First-principles data

CdCl2-type nickel chloride, (0001) biaxial strain, ε∥ = -2% by r²SCANh => theoretical largest energy gap near the Fermi level 3.443 eV, theoretical electronic gap between occupied and empty levels 3.443 eV, maximum local spin moment 1.608 μB [measured: unstrained NiCl2 (R-3m): band gap = 4.7 eV, ordered moment = 2.11 μB (for Ni)]
SnBiSbTe4, two-dimensional crystal by GGA-PBE => theoretical largest energy gap near the Fermi level 0.708 eV, theoretical electronic gap between occupied and empty levels 0.708 eV
ordered AlAs0.5P0.5 [P3m1, #156], neutral Al monovacancy (V_Al) (next to 3 As and 1 P), 36 atoms per supercell by PBE+D3(BJ) => theoretical largest energy gap near the Fermi level 1.538 eV, theoretical electronic gap between occupied and empty levels 0.000 eV
Zn3In2S6 [P3m1], Li substituting for Zn (site 3 of 3), 1 in 9 by r²SCAN+D3(BJ) (remark: doubtful) => theoretical largest energy gap near the Fermi level 1.185 eV [measured: undoped Zn3In2S6 (P3m1): band gap = 2.8 eV (optical absorption)]